PBEsol run on epsilon-FeSi (P213), +2.4% uniaxial strain along [001] finished: strain-induced change in total energy = 5.991 meV atom⁻¹, σ (uniaxial, tension positive) = 7.330 GPa
LDA run on STO (SrTiO3) (#160), +1.5% biaxial strain in the (11-20) plane (remark: doubtful: the cells may differ in a second way, such as a distortion that only some of them made, so their differences needn't come from the stated change) finished: strain-induced change in total energy = 5.135 meV atom⁻¹
PBE run on Al2As3Ga (#156), on the lattice of GaAl2P3 finished: computed minimum direct band gap = 1.673 eV
PBEsol+D3(BJ) run on spinel ZnGa2O4 (Fd-3m), +3% uniaxial strain along [111] finished: computed band gap Eg = 2.38 eV
PBE run on Co2CuS4Sc (#123) finished: volume per atom = 15.6 Å³/atom
PBEsol run on As2Na2S6Sn (#147) finished: average electron effective mass = 0.37 m_0
WC run on CoGa5Sc (#123) finished: D(E) averaged from about 0.2 eV below to about 0.2 eV above EF = 0.304 states/eV per atom
PBE run on Al3AsSb2 (#44) finished: longitudinal sound speed in the polycrystalline material = 4.977 km/s, polycrystalline shear wave velocity = 2.881 km/s, θD from the mean sound velocity = 313.7 K
PBE+U run on BaVN2O8 (C2/m) finished: net magnetic moment μ = 0.08 Bohr magnetons per atom
optB86b-vdW run on zirconium monotelluride (ZrTe) (#225) finished: computed band gap Eg = 0.00 eV
PET-OMat-S (machine-learned potential) run on CoFeNiPt (#47), -1% uniaxial strain along [010] finished: volume per atom = 12.4 Å³/atom
PET-OMat-S (machine-learned potential) run on CrMoSb4 (#3), -3% biaxial strain in the (010) plane, other dimensions held finished: strain-induced change in total energy = 28.22 meV atom⁻¹, average in-plane normal stress (+ tensile, − compressive) = -7.077 GPa
PBEsol run on InGaAlP3 (P3m1) (remark: doubtful) finished: static k value = 12.4
SevenNet-0 (machine-learned potential) run on BaAl2ZrO6 (Imm2) finished: volume per atom = 11.2 Å³/atom
PBEsol run on Ta2CrN3 (P-62m), at 12 GPa finished: volume per atom = 10.3 Å³/atom
SevenNet-l3i5 (machine-learned potential) run on Ti4Si3Ge (P2/m), -0.8% uniaxial strain along [001] (remark: doubtful) finished: strain-induced change in total energy = 0.226 meV atom⁻¹, σ (uniaxial, tension positive) = -0.594 GPa
PET-OMAD-S (machine-learned potential) run on K2MoSe6Zr (#123), at 6 GPa finished: volume per atom = 24.3 Å³/atom
PBEsol run on 2H-CuGaO2 (#194) finished: volume per atom = 10.9 Å³/atom; vs measured: CuGaO2 (R-3m): volume = 11.32 Å³/atom (diffraction)
r2SCAN+SOC run on Cu2O3Sr (#65), at 4.5 GPa finished: D(E) averaged from about 0.2 eV below to about 0.2 eV above EF = 0.301 states/eV per atom
SevenNet-0 (machine-learned potential) run on Ni3PdSi2 (#164) finished: elastic stiffness c44 = 41.50 GPa
PBE run on Lu6AuCd (Pm-3) finished: volume per atom = 25.9 Å³/atom
PBE run on Hf2NbO8Zr (#25) finished: lattice parameter a = 3.591 Å, unit-cell edge length b = 3.592 Å, lattice parameter c = 10.40 Å, density = 8.281 g/cm^3, average nearest-neighbour interatomic distance = 2.061 Å
PBE+D3(BJ) run on Sb2Te3 (R-3m), at 6 GPa finished: lowest q = 0 optical phonon frequency ν_opt (minus sign if imaginary) = 65.01 1/cm
vdW-DF-cx run on zinc silicon nitride (ZnSiN2) (#187) finished: D(E) averaged from about 0.2 eV below to about 0.2 eV above EF = 0.270 states/eV per atom, average vF = 5.046 10⁵ m/s
r2SCAN run on Ga2AlAsSb2 (P3m1) finished: volume per atom = 27.0 Å³/atom
HSE03 run on BaO9Sr2Ti3 (#123), +0.8% biaxial strain in the (001) plane finished: computed minimum direct band gap = 3.154 eV
PBEsol run on Pb6SSe3Te2 (Pm), +3% uniaxial strain along [001], other dimensions held finished: computed minimum direct band gap = 0.278 eV
MACE-MPA-0 (machine-learned potential) run on MoPb2 (#180) (remark: without LO-TO splitting) finished: highest-frequency Γ mode without LO–TO splitting = 130 1/cm
PBEsol run on Pb6S3Se2Te (#10) finished: E_form = -0.48 eV/atom
Stillinger-Weber (force field) run on Cd2HgTe3 (#119) finished: volume per atom = 33.9 Å³/atom
PBEsol run on NiCu2 (Fm-3m) finished: E_form = 0.49 eV/atom
PBE run on FeNiPt2 (#123), -1% uniaxial strain along [001] finished: net magnetic moment μ = 1.18 Bohr magnetons per atom